crystal  symmetry  case  functional  remark  result  lab value
PbSnSSe  R3m, no. 160  ε_biax = +1.6% in the (0001) plane  SOGGA  -  volume 25.9 Å³/atom  -
Sr₂CuO₃  Immm, no. 71  ε_biax = +1% in the (010) plane  r²SCAN  -  longest distance from Cu to its first shell of neighbours 1.956 Å; strain normal to the (010) plane -0.635 %  -
ordered MgSn₀.₅Si₀.₅As₂  I4̄, no. 82  -  BEEF-vdW  -  bulk modulus 51 GPa  -
VPd₇  I4/mmm, no. 139  -  HISS  without LO-TO splitting  top optical phonon 244 cm-1  -
2H-WS₂  P6₃/mmc, no. 194  [11̄00] axis strained uniaxially by -3%  r²SCAN+rVV10  -  volume 17.8 Å³/atom  unstrained WS2 (P63/mmc): volume = 17.68 Å³/atom (diffraction)
Ba₂SnO₄  Pbam, no. 55  -  SevenNet-l3i5 (machine-learned potential)  -  energy of formation -2.21 eV/atom  -
ordered WTe₁.₅Se₀.₅  Cm, no. 8  -  rVV10  -  bulk modulus 42 GPa  -
VOsPt₂  P4/mmm, no. 123  -  GGA-PBEsol  -  elastic constant C12 245.2 GPa; elastic constant C13 217.2 GPa; elastic constant C33 505.4 GPa; elastic constant C44 221.7 GPa; largest spin moment on one atom 0.422 μB; Poisson's ratio (Hill average) 0.261  -
VWP₂  P3̄m1, no. 164  -  r²SCAN  without LO-TO splitting  top optical phonon 451 cm-1  -
HfCuGe  P63mc  on the lattice of HfCuSn  LDA  -  density of states within about 0.2 eV of the Fermi level 0.387 states/eV per atom  -
PdTeSe  P21/c  -  r²SCAN+rVV10  without LO-TO splitting  top optical phonon 228 cm-1  -
Sc₃TlIn₂Te₆  C2/m, no. 12  -  r²SCAN  -  volume 31.2 Å³/atom  -
InSbF₆  C2/m, no. 12  applied [100]–[010] shear of +1.5%  r²SCAN  without LO-TO splitting  top optical phonon 549 cm-1  -
ordered Mg₀.₂₅Zn₀.₇₅S₀.₇₅Se₀.₂₅  Amm2, no. 38  ε_biax = -3% in the (001) plane  PET-OMAD-S (machine-learned potential)  -  volume 20.3 Å³/atom  -
Cd₂PbO₄  C2/m, no. 12  -  r²SCAN  -  volume 14.3 Å³/atom  -
CaCo2SiSn  I4mm  -  r²SCAN  -  density 5.908 g/cm³; mean distance to the nearest neighbour 2.456 Å; lattice constant a 3.994 Å; lattice constant c 10.74 Å; mean distance from the Sn site to its 4 nearest neighbours 2.494 Å  -
Sc₃PtGa₅  P6̄2m, no. 189  -  GGA-PBEsol  -  density of states within about 0.2 eV of the Fermi level 0.253 states/eV per atom; shear modulus (Hill average) 72.27 GPa; Young's modulus (Hill average) 178.2 GPa; elastic constant C11 192.4 GPa; elastic constant C12 60.31 GPa; elastic constant C13 76.08 GPa  -
IrPt₅Ni₃  P31m, no. 157  -  HSE  -  density of states within about 0.2 eV of the Fermi level 0.298 states/eV per atom; spin polarisation near the Fermi level -6.53 %; largest spin moment on one atom 1.406 μB  -
CrB-type NbB  -  ε_biax = +0.8% in the (001) plane  r²SCAN  -  longest distance from B to its first shell of neighbours 1.876 Å; strain normal to the (001) plane -0.410 %  -
TiV2SiC4  P3m1  -  HSE  -  energy of formation -0.07 eV/atom  -
CuAgZnIn  F4̄3m, no. 216  -  GGA-PBEsol  without LO-TO splitting  top optical phonon 157 cm-1  -
ZrAgIn₂  P4/mmm, no. 123  -  GGA-PBEsol  -  volume 20.2 Å³/atom  -
InGa₅P₅Sb  P3m1, no. 156  -  GFN1-xTB (tight binding)  -  lowest optical phonon at the zone centre (negative if imaginary) 29.04 cm⁻¹  -
FePdPt2  P4/mmm  -1.5% uniaxial strain along [110]  GGA-PBEsol  -  net moment 1.06 μB/atom  -